Simulation summary

crystal & symmetry & method & remark & result & experiment \\
\hline
radium gold iodide RaAu$_2$I$_6$ & I4/mmm, tetragonal & HSE06 & - & density of states within about 0.2 eV of the Fermi level 0.295 states/eV per atom & - \\
AlInN2 & P-4m2 & RPA@r2SCAN & - & energy of mixing from AlN and InN in the F-43m structure 59.98 meV/atom & - \\
LiCuGa2Se4 & I-4 & PBEsol & doubtful & static dielectric constant 10.9 & - \\
Al1 As1 Ga2 In1 Sb3 & P1, triclinic & HSE06 & - & formation energy -0.29 eV per atom & - \\
indium strontium fluoride In$_2$SrF$_4$ & I4/mmm, tetragonal & r2SCAN+rVV10 & - & electron effective mass 0.39 electron masses & - \\
wurtzite boron monophosphide & P6$_3$mc, hexagonal & PET-OMat-S (machine-learned potential) & - & volume 11.8 Å³ per atom & BP (F-43m): volume 11.68 Å³/atom (diffraction) \\
rubidium barium cadmium oxide Rb$_2$BaCd$_2$O$_4$ & C2/m, monoclinic & MACE-MPA-0+D3(BJ) (machine-learned potential) & - & volume 21.6 Å³ per atom & - \\
Al2 As1 Ga1 N2 & I$\bar{4}$m2, tetragonal & LDA & - & density of states within about 0.2 eV of the Fermi level 0.148 states/eV per atom & - \\